| compound | space group | case | measured | functional | result |
|---|---|---|---|---|---|
| monoclinic Na₂ZnSnSeS₃ | No. 8 | - | - | r2SCAN meta-GGA | electron effective mass 0.26 electron masses |
| tetragonal Mg₃Sc₂Os | No. 123 | - | - | WC | computed band gap 0.00 eV |
| MnP-type NiSi | No. 62 | - | volume 12.09 Å³/atom (diffraction) | DFT-LDA | volume 11.6 Å³ per atom |
| InGa2Al2P5 | I-4m2 | - | - | HSE06 hybrid DFT | computed band gap 2.12 eV |
| NaAsS2 | C2/c | - | NaAsS2 (P21/c): volume 23.13 Å³/atom (diffraction) | DFT-LDA | volume 20.5 Å³ per atom |
| orthorhombic SnPb₃C₂Ge₂ | No. 25 | biaxial ε_∥ = +1.6%, (001) plane | - | HSE06 hybrid DFT | volume 24.3 Å³ per atom |
| monoclinic Fr₄AgAu₃S₄ | No. 12 | - | - | r2SCAN meta-GGA | hole mass (harmonic mean over directions) 1.047 m_e; highest zone-centre vibration of the computed cell 332.3 cm⁻¹; energy of mixing from FrAgS and FrAuS in the Cmcm structure -0.891 meV/atom |
| Y3PtNi2 | P4/mmm | - | - | DFT (PBEsol) | density of states within about 0.2 eV of the Fermi level 0.634 states/eV per atom; shear modulus (Hill average) 38.80 GPa; Young's modulus (Hill average) 103.3 GPa; elastic constant C11 161.3 GPa; elastic constant C12 69.83 GPa; elastic constant C13 72.54 GPa |